SnSi4Ge5 (Imm2), +4.5% shear strain between [001] and [100]; GFN1-xTB (tight binding); calculated electronic band gap: 0.17 eV
InS, sheet, on the lattice of InSe; PBEsol; directionally averaged hole effective mass (harmonic mean): 0.529 m_e
YbMn2Sb2 (P-3m1), -1% biaxial strain in the (0001) plane; PBEsol (remark: 4f moments left out); net magnetic moment μ: 0.00 μB per atom
MnCu3 (Pm-3m); MACE-MPA-0 (machine-learned potential) (remark: not the ground state); polycrystalline longitudinal sound velocity: 4.802 km/s; speed of sound (shear waves, polycrystal): 2.368 km/s; Debye temperature Θ_D from the average sound velocity: 339.2 K
GaAlNBi (Pmm2); PET-MAD-S 1.6 (machine-learned potential); G_H: 28.06 GPa; E_VRH: 74.62 GPa; Poisson's ratio (Voigt–Reuss–Hill average): 0.330; polycrystalline longitudinal sound velocity: 4.016 km/s; speed of sound (shear waves, polycrystal): 2.024 km/s; Debye temperature Θ_D from the average sound velocity: 251.6 K
cubic silver oxide, at 2 GPa; r²SCAN+D3(BJ); volume: 17.2 Å³/atom; vs measured: Ag2O (Pn-3m) at ambient pressure: volume 17.50 Å³/atom (diffraction)
rock-salt GaN (Fm-3m); GFN1-xTB (tight binding); volume: 11.0 Å³/atom; vs measured: GaN (P63mc): volume 11.52 Å³/atom (diffraction)
Mo3WS8 (Imm2); LDA; minimum optical phonon frequency ω_min at the Γ point (imaginary modes negative): 36.24 cm-1
SnGeSi6O16 (C2), +2% biaxial strain in the (010) plane; rigid-ion Morse (force field); strain energy per atom: 0.908 meV/atom; average of the two in-plane principal stresses (tension taken as positive): 0.453 GPa
PbCdSeTe (R3m); PET-MAD-S 1.6 (machine-learned potential); B_0: 48 GPa
Sn2GeSiSe8 (Cmm2); MACE-MPA-0 (machine-learned potential); formation energy: -0.07 eV atom⁻¹
InGaSe2 (P-3m1), -2.4% biaxial strain in the (0001) plane; PBE+D3(BJ); effective mass of electrons: 0.11 m_e
manganese diboride (P6/mmm), +0.8% biaxial strain in the (0001) plane; PBEsol; lattice strain perpendicular to the (0001) planes: -0.584 %
cubic perovskite CaMoO3 (Pm-3m); PET-MAD-S 1.6 (machine-learned potential); B_0: 190 GPa
In2GaP3 (Imm2), -0.8% uniaxial strain along [001]; r²SCAN; volume: 23.7 Å³/atom
Y2InN3 (P-3m1); PBE; G_H: 86.53 GPa; E_VRH: 219.4 GPa; second-order elastic constant C11: 304.5 GPa; second-order elastic constant C12: 96.12 GPa; second-order elastic constant C13: 80.17 GPa
In3AlO6 (R3); PBE (remark: doubtful); directionally averaged hole effective mass (harmonic mean): 1.721 m_e
Hf2ZrSe6 (P-3m1); SevenNet-0+D3(BJ) (machine-learned potential); minimum optical phonon frequency ω_min at the Γ point (imaginary modes negative): 18.75 cm-1
MoWO6 (P4mm); PBE; a-axis length: 5.331 angstrom; unit cell dimension c: 4.065 angstrom; density: 5.401 g cm⁻³; nearest-neighbor distance averaged over all atoms: 1.821 angstrom; shortest center-to-vertex distance in the O coordination polyhedron: 1.714 angstrom; longest O–neighbour distance in the first coordination sphere: 1.913 angstrom
SnGe2SiO8 (Pmmm); mBJ; directionally averaged hole effective mass (harmonic mean): 1.752 m_e
CuAu-ordered InGaSb2 (P-4m2); PBE; density: 5.353 g cm⁻³; nearest-neighbor distance averaged over all atoms: 2.753 angstrom; a-axis length: 4.540 angstrom; unit cell dimension c: 6.443 angstrom; mean bond length between the Sb site and its 4 nearest neighbours: 2.785 angstrom
wurtzite ZnO (P63mc), -2% uniaxial strain along [11-20]; PBE (remark: without LO-TO splitting); ω_max(Γ): 515 cm-1; vs measured: unstrained ZnO (P63mc): highest zone-centre phonon 551.7 cm⁻¹ (single crystal, 10 K, inelastic neutron scattering)
Pb3NSb (Pm-3m); MACE-MPA-0 (machine-learned potential); volume: 26.3 Å³/atom
AuInSn (P3m1); PET-OMat-S (machine-learned potential) (remark: doubtful: it relaxed to a cell whose proportions differ from the given one's by over 8%; without LO-TO splitting); ω_max(Γ): 126 cm-1
Pb4ZrO6 (R-3c); r²SCAN; calculated electronic band gap: 1.79 eV
Zr3CrCo8 (R3m); PBE; highest spin magnetic moment among all atomic sites: 2.960 μB
Ca2Ge (Pnma); r²SCAN; a-axis length: 7.658 angstrom; cell length b: 4.840 angstrom; unit cell dimension c: 9.022 angstrom; density: 3.035 g cm⁻³; nearest-neighbor distance averaged over all atoms: 3.032 angstrom; shortest center-to-vertex distance in the Ge coordination polyhedron: 2.995 angstrom; vs measured: a = 7.734, b = 4.834, c = 9.069 Å (diffraction, on the paper's own axes)
PbZnTe2 (R-3m); PBE; density: 7.475 g cm⁻³; nearest-neighbor distance averaged over all atoms: 3.012 angstrom; a-axis length: 4.328 angstrom; unit cell dimension c: 21.68 angstrom; mean bond length between the Pb site and its 6 nearest neighbours: 3.250 angstrom
Mn4Hf4Ge7 (I4/mmm); PBE; volume: 15.7 Å³/atom
Zr2Zn (I4/mmm); r²SCAN (remark: doubtful: it includes the strain energy of another functional's geometry); formation energy: -0.20 eV atom⁻¹
gallium (Cmce), -2% uniaxial strain along [010]; PBEsol (remark: without LO-TO splitting); ω_max(Γ): 237 cm-1; vs measured: unstrained Ga (Cmce): highest zone-centre phonon 246 cm⁻¹ (Raman scattering)
WMoS2Se2 (P-6m2), -1.5% biaxial strain in the (0001) plane; PBE+D3(BJ) (remark: without LO-TO splitting); ω_max(Γ): 431 cm-1